Computed values

Ag2CuTaTe4 (P-42m) was studied in r2SCAN+rVV10, where its B_0 equals 27 GPa.
PtMnSb6 (C2/m) was studied in r²SCAN, where its B_0 equals 49 GPa.
HgCu2O2 (P43212) was studied in r²SCAN, where its B_0 equals 63 GPa.
Within r²SCAN, AlFeHf (Cmcm) is found to have a B_0 of 130 GPa.
AgInTeSe (Cc) was studied in r2SCAN+rVV10, where its B_0 equals 49 GPa.
lithium hydroxide (P4/nmm) was studied in r²SCAN, where its B_0 equals 22 GPa. Measurements on it find a bulk modulus of 11.4 GPa (neutron powder diffraction).
Within r²SCAN, GaPd4Mn2Sb (P4/mmm) is found to have a B_0 of 135 GPa.
Within r2SCAN+rVV10, Zn3SeS2 (Fdd2) is found to have a B_0 of 76 GPa.
Within r²SCAN, USrBa2O6 (P21/c) is found to have a B_0 of 98 GPa.
Within r²SCAN, ordered BeSn0.5Si0.5P2 (I-4) is found to have a B_0 of 88 GPa.
Within r2SCAN+rVV10, AlNi6Te2 (I4mm) is found to have a B_0 of 131 GPa.
Within r²SCAN, HoY3N4 (Pm-3m) is found to have a B_0 of 172 GPa.
WTi3C4 (Pm-3m) was studied in r²SCAN, where its B_0 equals 302 GPa.
Hg2CuBS4 (I-4) was studied in r2SCAN+rVV10, where its B_0 equals 85 GPa.
Within r2SCAN+rVV10, In2Ga (I4/mcm) is found to have a B_0 of 49 GPa.
Within r²SCAN, samarium dititanate (Fd-3m) is found to have a B_0 of 201 GPa. In experiments on Sm2Ti2O7 (Fd-3m), the bulk modulus is 185.4 GPa (pyrochlore, single crystal, single-crystal high-pressure XRD).
Re2SbO6 (C2/c) was studied in r²SCAN, where its B_0 equals 162 GPa.
Within r²SCAN, SnCdGd (P63/mmc) is found to have a B_0 of 61 GPa.
BaIn3Sn2 (C2/m) was studied in r2SCAN+rVV10, where its B_0 equals 39 GPa.
Within r2SCAN+rVV10, SnCdAg2Te2Se2 (P1) is found to have a B_0 of 46 GPa.
GaPd2Te (P21/c) was studied in r²SCAN, where its B_0 equals 95 GPa.
c-boron nitride was studied in r²SCAN, where its B_0 equals 392 GPa. As measured, it has a bulk modulus of 400 GPa (cubic).
BaSrLuBiO6 (Pc) was studied in r²SCAN, where its B_0 equals 132 GPa.
GaZr6C4 (Cmcm) was studied in r²SCAN, where its B_0 equals 175 GPa.